At the r2SCAN+D3(BJ) level, N4S3SeSr10 (space group #1) (-2% biaxial strain in the (010) plane) shows an average electron effective mass of 0.32 mₑ.

At the DFT (PBEsol) level, Co3Ni2 (space group #123) shows a net magnetic moment μ of 1.26 μ_B/atom. In the lab, Co0.6Ni0.4 (alloy, Fm-3m) shows a saturation moment per atom of 1.33 μB.

According to HSE06+D3(BJ), MoVS2Se2 (space group P-6m2) has a computed electronic band gap of 0.00 eV.

According to RPA@r2SCAN, SbAlPAs (space group R3m) has an E_form of 0.07 eV per atom.

According to DFT (LDA), CrF6Sr (space group #166) (remark: doubtful: it includes the strain energy of another functional's geometry) has an E_form of -3.23 eV per atom.

At the DFT (r2SCAN) level, BaGeO8V2 (space group #164) shows a G_Hill of 39.05 GPa, a VRH Young's modulus of 101.6 GPa, an elastic constant C11 of 173.2 GPa, an elastic constant C12 of 89.56 GPa and an elastic constant C13 of 43.04 GPa.

At the rVV10 level, C4H10F4SnS2 (space group #14) (remark: without LO-TO splitting) shows a top zone-centre optical mode of 3094 cm-1.

At the hybrid DFT (HSE06) level, LiO6Pb2Ti (space group #146) (-3% uniaxial strain along [1-100]) shows a mean density of states in a window of roughly ±0.2 eV centred on E_F of 0.185 states/eV per atom.

At the DFT (PBEsol) level, WOs3P6Sb2 (space group Cm) shows a cell volume per atom of 16.1 Å3/atom.

At the DFT (r2SCAN) level, AgGa2Mg6 (space group #189) (on the lattice of Mg6CuGa2) shows a mean density of states in a window of roughly ±0.2 eV centred on E_F of 0.334 states/eV per atom.

At the PET-MAD-S 1.6 (machine-learned potential) level, CaPo4Tl2 (space group #139) shows a B_0 of 29 GPa.

According to BEEF-vdW, NiSn4 (space group #152) has a cell volume per atom of 24.1 Å3/atom.

According to DFT (PBEsol), Au3BiInSn3 (space group #47) has a unit-cell parameter a of 4.088 Å, a unit-cell parameter b of 5.858 Å, a lattice constant c of 8.138 Å, a theoretical density of 10.83 g/cm^3 and a mean nearest-neighbour distance of 2.828 Å.

According to DFT (PBEsol), AgAlSe2 (space group #84) has a G_Hill of 4.94 GPa, a VRH Young's modulus of 12.92 GPa, an elastic constant C11 of 16.68 GPa, an elastic constant C12 of 5.83 GPa and an elastic constant C13 of 4.44 GPa.

According to DFT (r2SCAN), F8TlV (space group #38) (on the lattice of TlNbF8) has a median photon energy of the optical transitions of 6.242 eV.

At the PET-OMAD-S (machine-learned potential) level, Lu2AsTe (space group P-3m1) shows a transverse elastic wave velocity in the polycrystal of 1.690 km/s and a Debye temperature (elastic) of 192.5 K.

According to PET-OMat-S (machine-learned potential), CuO (space group #131) (+1.5% shear strain between [001] and [100]) has an energy relative to the unstrained structure of 0.074 meV atom⁻¹ and a shear stress component of 0.155 GPa.

At the optB88-vdW level, Cl2HgNO3Rb (space group #194) shows a computed lowest direct band-gap energy E_dir of 3.276 eV.

According to BEEF-vdW, vysotskite (PdS) (space group #84) (+1.2% uniaxial strain along [100]) has a cell volume per atom of 18.1 Å3/atom. Experimentally, unstrained PdS (P42/m) has a volume of 17.08 Å³/atom (diffraction).

According to r2SCAN+rVV10, OSn (space group #31) (-1.5% biaxial strain in the (100) plane) has a harmonic average of the effective mass of holes over crystal directions of 0.756 mₑ, an energy relative to the unstrained structure of 1.743 meV atom⁻¹ and an average in-plane stress (tensile positive) of -0.656 GPa.

At the PET-OMat-S (machine-learned potential) level, ZrMn2Zn3 (space group P4/mmm) shows a cell volume per atom of 15.4 Å3/atom.

According to DFT (PBEsol), CrInPd6 (space group #123) (+0.5% uniaxial strain along [100]) has a lattice constant c of 7.816 Å, a theoretical density of 11.22 g/cm^3, a mean nearest-neighbour distance of 2.711 Å, a minimum first-shell coordination distance d_min of Cr of 2.693 Å, a maximum distance from Cr to its first-shell neighbors of 2.761 Å and a mean ε_trans of -0.206 %.

According to DFT (PBEsol), Hf5C4O (space group Immm) has a B_0 of 242 GPa.

According to DFT (LDA), AsGaP5Sb5 (space group #25) (on the lattice of In5GaP5As) has a mean density of states in a window of roughly ±0.4 eV centred on E_F of 0.475 states/eV per atom.

According to hybrid DFT (HSE06), Sr2CoGa2O6 (space group C2/m) has a computed electronic band gap of 2.70 eV.

According to optB88-vdW, β-OPb (space group #57) (remark: doubtful: it relaxed to a cell whose proportions differ from the given one's by over 8%) has a cell volume per atom of 19.6 Å3/atom. Experiment gives OPb (Pbcm) a volume of 19.22 Å³/atom (diffraction).

At the rVV10 level, Hf2S7SeSn2 (space group #156) shows an E_form of -1.06 eV per atom.

According to EAM (force field), Fe4Ni2PdPt (space group #65) has a softest optical mode frequency at q = 0 (negative if unstable) of 103.3 cm-1.

At the MACE-MPA-0 (machine-learned potential) level, CaCdO6SeZn (space group #146) shows a B_0 of 123 GPa.

According to evGW@r2SCAN, HfIn2O7Si (space group #8) (-0.8% uniaxial strain along [001]) has a computed lowest direct band-gap energy E_dir of 5.503 eV.

At the DFT (PBEsol) level, CoCu2Pt2 (space group #164) (-1.2% uniaxial strain along [0001]) shows a computed electronic band gap of 0.00 eV.

According to DFT (PBEsol), AgFe2SbTe4 (space group I-42m) (remark: not the ground state) has a transverse elastic wave velocity in the polycrystal of 1.264 km/s and a Debye temperature (elastic) of 138.4 K.